DFT results

Ag2CuK2PdS4 in Cm, #8 by HSE06 (remark: doubtful: it includes the strain energy of another functional's geometry) → heat of formation -0.5 eV per atom
AuCuBi2O2Se2 in P-4m2 by GGA-PBEsol → lowest zone-centre optic mode frequency (negative when imaginary) -62.39 cm-1
BaIrO6Rh in P-31m, #162 by GGA-PBEsol → D(E) averaged from about 0.4 eV below to about 0.4 eV above EF 0.644 states/eV per atom, spin polarisation of the electronic states near the Fermi level -0.26 %, largest single-site spin moment (m_max) 0.039 Bohr magnetons
In2Ga2SSe3 in Pm by PET-OMAD-S+D3(BJ) (machine-learned potential) → cell volume per atom 24 Å^3/atom
face-centered cubic gold, +2.4% uniaxial strain parallel to [110] by MS1 (remark: doubtful: the k-mesh, or the interpolation on it, may be too coarse) → E_strain -1.330 meV atom⁻¹, axial stress under uniaxial loading (tensile positive) -0.423 GPa
Al7PSb6 in I-4m2, #119, +1% uniaxial strain parallel to [100] by HSE06 → theoretical electronic band gap 1.4 eV
HgWO4 (mercuric tungstate) in I41/a, #88 by MACE-MPA-0 (machine-learned potential) (remark: without LO-TO splitting) → highest-frequency Γ mode without LO–TO splitting 859 cm-1; vs experimental value: HgWO4 (C2/c): highest zone-centre phonon 924 cm⁻¹ (powder, Raman scattering at ambient pressure)
Mg2CdZn4O7 in R3m, -1.5% uniaxial strain along [0001] by MACE-MPA-0 (machine-learned potential) → E_strain 1.577 meV atom⁻¹, axial stress under uniaxial loading (tensile positive) -2.588 GPa
Br4I2K2Te in C2/m, #12, ε_biax = -3% in the (010) plane, all other strains zero by GGA-PBEsol → hole conductivity effective mass (directional harmonic mean) 0.794 m0, E_strain 6.609 meV atom⁻¹, direction-averaged in-plane stress σip (positive for tension) -1.054 GPa
F6InTl in R-3, #148 by HSE06 → effective mass of electrons 0.50 m0
BaCuPb2 in Cmcm, #63 by PET-OMat-S (machine-learned potential) (remark: without LO-TO splitting) → highest-frequency Γ mode without LO–TO splitting 141 cm-1
NbFeIrNi in Pmmm by GGA-PBEsol → cell volume per atom 13 Å^3/atom